Simulation summary

According to PET-OMat-S+D3(BJ) (machine-learned potential), Ti2Ni2InP [R3m, rhombohedral] has a bulk modulus K of 143 GPa.

At the MACE-MPA-0 (machine-learned potential) level, ordered Mg0.25Hg0.25Zn0.5S [P3m1, trigonal] shows a bulk modulus K of 58 GPa.

At the MACE-MPA-0 (machine-learned potential) level, AuCuAl4 [Cccm, orthorhombic] shows a bulk modulus K of 110 GPa.

According to r2SCAN meta-GGA, Ga3Al3As5Sb [P3m1, trigonal] has a bulk modulus K of 70 GPa.

According to DFT (PBEsol), CsCl-type MgPd [Pm-3m] has a bulk modulus K of 105 GPa.

According to DFT-LDA, cubic SrZrO3 [Pm-3m, cubic] has a bulk modulus K of 179 GPa. When SrZrO3 (Pnma) is measured, the bulk modulus is 157 GPa (powder, quoted from McKnight et al. and Knight and Bull).

According to MACE-MPA-0 (machine-learned potential), KVSe2 [C2/c, monoclinic] (remark: doubtful: it relaxed to a cell whose proportions differ from the given one's by over 8%) has a bulk modulus K of 15 GPa.

At the r2SCAN meta-GGA level, TiZrGe [Cmcm, orthorhombic] shows a bulk modulus K of 129 GPa.

At the MACE-MPA-0 (machine-learned potential) level, NiCuAl [P3m1, trigonal] shows a bulk modulus K of 131 GPa.

At the MACE-MPA-0 (machine-learned potential) level, ordered PbS0.5Se0.5 [R-3m, rhombohedral] shows a bulk modulus K of 46 GPa.

According to SevenNet-l3i5 (machine-learned potential), TiMoN2 [P63/mmc, hexagonal] has a bulk modulus K of 253 GPa.

According to DFT (PBEsol), NaF [Fm-3m, cubic] (constrained to the AgF lattice) has a bulk modulus K of 22 GPa. When unstrained NaF (Fm-3m) is measured, the bulk modulus is 49 GPa (polycrystal, 298 K).

According to PBEsol+D3, beta-InSe [P63/mmc, hexagonal] has a bulk modulus K of 32 GPa. In experiments on InSe (R3m), the bulk modulus is 34.6 GPa (the Reuss average, a lower bound, from the elastic constants).

At the MACE-MPA-0 (machine-learned potential) level, GeSi4C [P3m1] shows a bulk modulus K of 85 GPa.

According to DFT (PBE), Ge3Sn [P-4m2] has a bulk modulus K of 52 GPa.

According to PET-OMat-S (machine-learned potential), RuCo4Si10 [I4/mmm, tetragonal] has a bulk modulus K of 164 GPa.

According to PET-OMAD-S (machine-learned potential), InN [P63/mmc] has a bulk modulus K of 162 GPa. In the lab, InN (wurtzite, P63mc) shows a bulk modulus of 125 GPa (X-ray diffraction).

According to PET-OMAD-S (machine-learned potential), ordered Ga0.5Al0.5P [P-4m2, tetragonal] has a bulk modulus K of 81 GPa.

At the PET-OMat-S (machine-learned potential) level, Sn3Si5Ge8 [Cm] (Cm order with 50% unlike pairs) shows a bulk modulus K of 59 GPa.

According to PET-OMAD-S (machine-learned potential), Al4P2AsSb [Cm] has a bulk modulus K of 69 GPa.

According to MACE-MPA-0+D3(BJ) (machine-learned potential), wurtzite BAs has a bulk modulus K of 173 GPa. As measured, BAs (cubic, F-43m) has a bulk modulus of 148 GPa.

According to PET-OMAD-S (machine-learned potential), Mg2Ge2N3Cl3 [R3] has a bulk modulus K of 78 GPa.

At the MACE-MPA-0+D3(BJ) (machine-learned potential) level, Sr2HfGeO6 [Fm-3m, cubic] shows a bulk modulus K of 174 GPa.

At the DFT (PBEsol) level, MoCo3 [Pm-3m, cubic] (constrained to the NbCo3 lattice) shows a bulk modulus K of 242 GPa.

At the DFT (PBE) level, wurtzite InSb shows a bulk modulus K of 37 GPa. As measured, InSb (phase not stated) has a bulk modulus of 47.9 GPa (77.6 K, from single-crystal elastic constants).

At the PET-OMAD-S (machine-learned potential) level, HfTaC2 [R3m] shows a bulk modulus K of 190 GPa.

According to PET-MAD-S 1.6 (machine-learned potential), PbSi5N8 [Pm] has a bulk modulus K of 170 GPa.

According to MACE-MPA-0 (machine-learned potential), Pb2CGe [P3m1] has a bulk modulus K of 50 GPa.

At the MACE-MPA-0 (machine-learned potential) level, NaScZr2O6 [Fm-3m, cubic] shows a bulk modulus K of 157 GPa.

At the DFT (PBEsol) level, rock-salt CrN (remark: not the ground state; doubtful) shows a bulk modulus K of 192 GPa. As measured, it has a bulk modulus of 257 GPa (powder, 300 K, synchrotron X-ray diffraction in a large-volume press).

At the DFT (PBEsol) level, HfZrGeSiO8 [I-4] shows a bulk modulus K of 237 GPa.

According to DFT (PBEsol), ordered Sc0.75In0.25N [Pm-3m, cubic] has a bulk modulus K of 206 GPa.